According to HSE06+D3, CO2 [P42/mnm, #136] (remark: without LO-TO splitting) has a highest optical phonon frequency at Γ of 2431 cm-1. Experiment gives CO2 (alpha-CO2 (cubic), Pa-3) a highest zone-centre phonon of 2344 cm⁻¹ (film, 65 K, infrared transmission spectroscopy). According to MACE-MPA-0 (machine-learned potential), Ti3NP [I4/mcm] (remark: without LO-TO splitting) has a highest optical phonon frequency at Γ of 490 cm-1.